Calculated properties

r2SCANh run on LiMgNbO4 [Imma] finished: calculated band gap = 4.13 eV
HSE06 run on Gd2Y2O4TeF2 [R-3m] finished: calculated band gap = 1.72 eV
HSE06 run on H6Ru2Sr [Pnma] finished: calculated band gap = 1.81 eV
an optimally tuned hybrid with spin-orbit coupling run on MoN2H2 [P63/mmc] finished: calculated band gap = 2.45 eV
r2SCAN+rVV10 run on MoSb2 [C2/m] finished: calculated band gap = 0.00 eV
HSE06 run on Bi2Ca7Sn2 [R-3m] finished: calculated band gap = 1.14 eV
r2SCAN run on N12NaSi6TaW2 [P-62m] finished: calculated band gap = 1.78 eV
HSE06 run on InNaTe2 [I-42d] finished: calculated band gap = 2.10 eV
HSE06 run on rutile-type O2Zr finished: calculated band gap = 5.21 eV [experimental value: O2Zr (phase not stated): band gap = 5.8 eV (gate oxide)]
HSE06 run on AlBe3CuO5 [R3m] finished: calculated band gap = 3.86 eV
HSE06 run on OF2 [Aea2] finished: calculated band gap = 5.64 eV
HSE06 run on Be5N6Si2 [P2_12_12] finished: calculated band gap = 4.49 eV
HSE06 run on BO4V [P-43n] finished: calculated band gap = 4.45 eV
r2SCAN+rVV10 run on Ba3P5Pr4 [P-3m1] (remark: 4f levels left out) finished: calculated band gap = 0.00 eV
HSE06 run on I3In [P-3] finished: calculated band gap = 1.91 eV [experimental value: I3In (P21/c): optical gap = 2.71 eV (from a Tauc plot for indirect transitions, at an unstated temperature, by diffuse reflectance, on a powder)]
r2SCAN+rVV10 run on F6NNbO2 [Cmmm] finished: calculated band gap = 4.32 eV